Calculated properties

crystal; symmetry; system; functional; volume per atom [Å³/atom]; measured
tetragonal TaRu; -; -; LDA; 15.2; volume = 15.96 Å³/atom (diffraction)
tetragonal V5Te4; I4/m; P = 6 GPa; PET-OMat-S (machine-learned potential); 18.9; -
monoclinic YIrAgAl5; C2/m; under uniaxial strain of +1% in the [010] direction; HSE06; 18.3; -
trigonal RbCrVCl6; P-31c; ε_biax = +0.5% in the (0001) plane; r²SCAN; 28.2; -
tetragonal Y5CoAu4; P4/mmm; -; r²SCAN; 22.4; -
NaCl-type HgS; -; -; LDA; 19.7; HgS (F-43m): volume = 25.05 Å³/atom (diffraction)
inverse perovskite Sr3GeO; Pnma; ε_biax = +1.5% in the (001) plane; r²SCAN; 26.4; unstrained Sr3GeO (Pnma): volume = 25.73 Å³/atom (diffraction)
tetragonal Cu2GaAlS4; I-4; under uniaxial strain of -3% in the [110] direction; SevenNet-0+D3(BJ) (machine-learned potential); 18.0; -
orthorhombic Sr4GaSi3; Pmm2; under uniaxial strain of +0.5% in the [001] direction; GGA-PBEsol; 27.7; -
orthorhombic TiSn4; Cmmm; -; rVV10; 26.5; -
fluorite-type PtSn2; -; ε_biax = +1.5% in the (111) plane; HSE06; 22.9; unstrained PtSn2 (Fm-3m): volume = 22.25 Å³/atom (diffraction)
β-Nb2C; -; -; GGA-PBEsol; 13.7; -
orthorhombic TiMoPtSi3; Amm2; -; GGA-PBEsol; 14.3; -
tetragonal RbLiSe; P4/nmm; under uniaxial strain of +2.4% in the [100] direction; r2SCAN+D3(BJ); 26.2; -
triclinic Hf2Zr7C6; P1; -; r²SCAN; 15.5; -
rhombohedral Sc4Ag2MgAl; R-3m; -; r²SCAN; 20.7; -
monoclinic HfTaSeTe3; Pm; ε_biax = -1% in the (001) plane; rVV10; 27.9; -
orthorhombic V4CoNi3Si4; Pmm2; -; r²SCAN; 13.4; -
cubic ZrRuCoAl; F-43m; -; MACE-MPA-0 (machine-learned potential); 14.8; -
cubic ZnTiF6; Fm-3m; P = 16 GPa; GGA-PBEsol; 12.9; -
monoclinic C6Cl2N4S2; P21/c; P = 6 GPa; r2SCAN+D3(BJ); 12.5; -
ZnSnSb2; I-42d; -; LDA; 30.1; -
tetragonal Ti2Fe2Ir2SnAl; P-4m2; under uniaxial strain of -1% in the [110] direction; GGA-PBEsol; 13.8; -
tetragonal Fe4Rh; I4/m; -; GGA-PBEsol; 11.8; -